According to DFT (r2SCAN), LaAu2Zn2 (space group I4/mmm, No. 139) (uniaxial [001] strain of +1%) (remark: without LO-TO splitting) has a top zone-centre optical mode of 161 cm^-1. According to DFT (r2SCAN), CdCN2 (space group R-3m, No. 166) (shear strain of +1.2% between the [11-20] and [1-100] directions) (remark: without LO-TO splitting) has a top zone-centre optical mode of 2043 cm^-1. According to DFT (PBEsol), ordered Hg0.75Zn0.25Te (space group Pm, No. 6) (uniaxial [100] strain of -3.6%) (remark: without LO-TO splitting) has a top zone-centre optical mode of 180 cm^-1. According to PET-OMAD-S (machine-learned potential), ScBiO4 (space group Cmmm, No. 65) (remark: without LO-TO splitting) has a top zone-centre optical mode of 655 cm^-1. At the DFT (PBEsol) level, TaNi4 (space group I4/m, No. 87) (remark: without LO-TO splitting) shows a top zone-centre optical mode of 252 cm^-1. At the PET-MAD-S 1.6 (machine-learned potential) level, HgZn4STe4 (space group R3m, No. 160) (remark: without LO-TO splitting) shows a top zone-centre optical mode of 295 cm^-1. According to DFT (r2SCAN), TaVIr6Al4 (space group I4/mmm) (-1.2% uniaxial strain along [001]) (remark: without LO-TO splitting) has a top zone-centre optical mode of 412 cm^-1. According to DFT (r2SCAN), NiAgIn4 (space group P4/mmm, No. 123) (remark: without LO-TO splitting) has a top zone-centre optical mode of 185 cm^-1. According to DFT (r2SCAN), CdZn3Te4 (space group P-4m2) (+0.8% biaxial strain in the (001) plane) (remark: without LO-TO splitting) has a top zone-centre optical mode of 189 cm^-1. According to DFT (r2SCAN), Si4C3Ge (space group P-43m) (remark: without LO-TO splitting) has a top zone-centre optical mode of 665 cm^-1. According to DFT (r2SCAN), Na2InYIBr5 (space group P1, No. 1) (constrained to the Na2InSbIBr5 lattice) (remark: without LO-TO splitting) has a top zone-centre optical mode of 184 cm^-1. At the DFT (PBEsol) level, La2SeO5 (space group Aem2, No. 39) (pressure: 4 GPa) (remark: without LO-TO splitting) shows a top zone-centre optical mode of 804 cm^-1. At the DFT (r2SCAN) level, CaMgIn2 (space group Fm-3m, No. 225) (remark: without LO-TO splitting) shows a top zone-centre optical mode of 183 cm^-1. At the CHGNet 0.3.0 (machine-learned potential) level, L12 VIr3 (pressure: 6 GPa) (remark: without LO-TO splitting) shows a top zone-centre optical mode of 182 cm^-1. According to DFT (PBEsol), ZnSiAs2 (space group R3m, No. 160) (remark: without LO-TO splitting) has a top zone-centre optical mode of 426 cm^-1. At the DFT (r2SCAN) level, SrAuCuGe2 (space group I-4m2, No. 119) (under biaxial strain of +0.75% in the (001) plane) (remark: without LO-TO splitting) shows a top zone-centre optical mode of 207 cm^-1. According to DFT (LDA), NiAl3 (space group C2/m, No. 12) (uniaxial [100] strain of +2%) (remark: without LO-TO splitting) has a top zone-centre optical mode of 401 cm^-1. According to r2SCAN+D3(BJ), NaN3 (space group I4/mcm, No. 140) (remark: without LO-TO splitting) has a top zone-centre optical mode of 2133 cm^-1. At the r2SCAN+D3(BJ) level, CsHO (space group Cmc2_1, No. 36) (under biaxial strain of -3% in the (001) plane) (remark: without LO-TO splitting) shows a top zone-centre optical mode of 3592 cm^-1. According to PET-OMat-S (machine-learned potential), Cs2LiInCl6 (space group P-3m1, No. 164) (uniaxial [1-100] strain of +0.75%) (remark: without LO-TO splitting) has a top zone-centre optical mode of 309 cm^-1. As measured, unstrained Cs2LiInCl6 (R-3m) has a highest zone-centre phonon of 321 cm⁻¹ (powder, Raman). At the DFT (r2SCAN) level, Ba2SrCaS4 (space group P2/m, No. 10) (uniaxial [100] strain of +0.75%) (remark: without LO-TO splitting) shows a top zone-centre optical mode of 251 cm^-1. At the PET-MAD-S 1.6+D3(BJ) (machine-learned potential) level, AgNCO (space group P2_1/m, No. 11) (ε = -4.5% along [100], all other strain components zero) (remark: without LO-TO splitting) shows a top zone-centre optical mode of 2226 cm^-1. Experimentally, unstrained AgNCO (P21/m) has a highest zone-centre phonon of 2152 cm⁻¹ (powder, FT-IR absorption). At the DFT (r2SCAN) level, Ca2ZnCd3Ga2Al2 (space group C2) (+0.75% shear strain between [001] and [010]) (remark: without LO-TO splitting) shows a top zone-centre optical mode of 264 cm^-1. According to SevenNet-l3i5 (machine-learned potential), Hf3Sn (space group P6_3/mmc, No. 194) (remark: without LO-TO splitting) has a top zone-centre optical mode of 148 cm^-1. At the DFT (r2SCAN) level, CoNiW2As4 (space group P-3m1, No. 164) (constrained to the CoNiW2P4 lattice) (remark: without LO-TO splitting) shows a top zone-centre optical mode of 345 cm^-1. According to DFT (r2SCAN), Ag2HgSnSTe3 (space group Cm, No. 8) (pressure: 6 GPa) (remark: without LO-TO splitting) has a top zone-centre optical mode of 345 cm^-1. At the HSE06+D3 level, γ-GaSe (space group R3m, No. 160) (shear strain of +3% between the [11-20] and [1-100] directions) (remark: without LO-TO splitting) shows a top zone-centre optical mode of 311 cm^-1. Experiment gives unstrained GaSe (γ, R3m) a highest zone-centre phonon of 307.4 cm⁻¹ (single crystal, 298 K, A1 mode, Raman scattering). According to HISS, Ti2Rh4SiGe (space group Cmmm, No. 65) (remark: without LO-TO splitting) has a top zone-centre optical mode of 379 cm^-1. At the EAM (force field) level, Pt2Pd3 (space group I4/mmm, No. 139) (under biaxial strain of +1.5% in the (110) plane) (remark: without LO-TO splitting) shows a top zone-centre optical mode of 190 cm^-1. At the PET-OMat-S (machine-learned potential) level, Y2RuFeZn (space group Imm2, No. 44) (remark: without LO-TO splitting) shows a top zone-centre optical mode of 219 cm^-1. At the r2SCAN+rVV10 level, GeBi2SeTe3 (space group R3m, No. 160) (remark: without LO-TO splitting) shows a top zone-centre optical mode of 183 cm^-1. According to HSE06+D3(BJ), η-Hf3N2 (space group R-3m, No. 166) (remark: without LO-TO splitting) has a top zone-centre optical mode of 553 cm^-1.